DFT results

[PBEsol+U] orthorhombic silver aluminium oxide: computed width of the largest electronic gap close to EF = 0.739 eV, computed energy of the lowest unoccupied state relative to the highest occupied state = 0.739 eV; vs observed: band gap = 2.83 eV
[HSE06] Ba5SnS6 in C2/m, (010) surface, 13.3 Å film: computed band gap Eg = 2.3 eV
[r2SCAN+D3(BJ)] chalcopyrite zinc germanium diarsenide, Ga-on-Ge substitution, 1 in 10 (remark: doubtful): substitutional energy = -0.3 eV
[r2SCAN] FeCo4Ni7 in P-1, #2: enthalpy of formation = 0.0 eV atom⁻¹
[SOGGA] Al3N2P in Cm, neutral Al vacancy (site 2 of 6), 36-atom cell, from the pure elements: defect formation energy = 4.1 eV
[optPBE-vdW] Ag7Cu3(110) surface in P4mm, #99, 6.0 Å film (remark: doubtful): electronic DOS in a window of about ±0.2 eV centered on the Fermi energy = 0.287 states/eV per atom
[PET-OMAD-S (machine-learned potential)] SrAuSbSe3(010) surface in P2_1/m, #11, 8.0 Å film: E_surf = 0.2 J m-2
[PBEsol] NbTe4 (niobium tetratelluride) in C2/c, #15, Lu-on-Nb substitution, 1 in 6: a = 9.198 Å, length of lattice vector b = 9.219 Å, unit cell dimension c = 6.856 Å, mean dopant–neighbour distance over the 8 closest atoms = 2.994 Å, change in average atomic volume = 1.480 %
[PBEsol] Sr6SSe3Te2 in C2/m, #12: volume = 31 Å^3/atom
[vdW-DF-cx] Au4CuGa2 in Pbam, #55, neutral missing Au atom (13-fold site), 28-atom cell: electronic DOS in a window of about ±0.4 eV centered on the Fermi energy = 0.310 states/eV per atom
[HSEsol] LaTaO4 in I41/a, (101) surface, 9.7 Å film: computed band gap Eg = 5.4 eV
[PBEsol] PbSnO3 in R-3c, (11-20) surface, 11.6 Å film: E_surf = 1.1 J m-2
[PBEsol] Fe2Co2Ge, (0001) slab, about 12 Å thick (on the ordered crystal's own axes), with Mn for the outermost Fe: workfunction = 4.0 eV
[r2SCAN+D3(BJ)] Nb3S4 in P-3m1, #164, freestanding sheet, 2 layers: computed band gap Eg = 0.0 eV; vs observed: bulk Nb3S4 (P63/m): band gap = 0 eV (a metal, no gap)
[r2SCAN] Au3GaSn(001) surface in P2_1/m, #11, 8.6 Å film: average nearest-neighbor distance = 2.598 Å, film thickness t from the outermost nuclear positions = 7.342 Å, minimum interatomic distance = 2.505 Å
[rVV10] Sn3O4 (tritin tetraoxide) in P2_1/c, #14, Si-on-Sn substitution (3-fold site), 1 in 12: substitutional energy = -0.6 eV